DFT results

hexagonal MnO (P-6m2) by r2SCAN+U => volume 11.0 Å³/atom; vs observed: MnO (Fm-3m): volume = 10.99 Å³/atom (diffraction)
monoclinic V3Re2F15 (C2), element: V by r2SCAN+U+V => mean U by linear response in r2SCAN 6.64 eV, mean V to the ligands by linear response in r2SCAN 1.87 eV
rhombohedral CdIn4Sb4Se (R3m) by r2SCAN+rVV10 => net magnetic moment 0.00 μB/atom
NH3BH3 (Pmn21) by GGA-PBE => density 0.70 g/cm³, energy above competing phases 32 meV/atom, cohesive energy 3.42 eV/atom; vs observed: density = 0.7799 g/cm³ (orthorhombic (low-temperature), 200 K, from measured cell)
hexagonal La5Sn3 (P63/mcm) by GGA-PBE => calculated band gap 0.00 eV
monoclinic NaSr2LaTe4 (P2/m) by HSE06 hybrid DFT => calculated band gap 1.69 eV
Li3Fe2P3O8 (Pm) by r2SCAN+U => calculated least direct gap 2.59 eV
Rb3AlSb2 (Ibam) by r2SCAN+rVV10 => volume 40.3 Å³/atom
NiMn2ReO6 (R3) by r2SCAN+U => largest atomic moment 4.13 μB, magnetisation 0.96 T, size of the spin polarisation at Fermi level 100 %, lead of parallel spins over the best other order -9 meV per magnetic atom
monoclinic Ba2LaTaO6 (P21/c) by GGA-PBE => volume 16.4 Å³/atom
InCr2VS6 (R-3) by r2SCAN+rVV10 => calculated band gap 0.68 eV
Li7Rh (P-6m2) by r2SCAN meta-GGA => volume 15.9 Å³/atom
MnFeCo (P4/nmm) by r2SCAN meta-GGA => volume 12.1 Å³/atom
tetragonal CaMnSi (I4/mmm) by r2SCAN meta-GGA => volume 20.8 Å³/atom; vs observed: CaMnSi (P4/nmm): volume = 20.81 Å³/atom (diffraction)
tetragonal RbLaHf2O6 (P4/mmm) by an optimally tuned hybrid (PBE-based) => tuned share of exact exchange at short range 27.0 %, spread of the Wannier function that it's tuned on 1.40 Å²
layered LiNbO2 by r2SCANh => net magnetic moment 0.00 μB/atom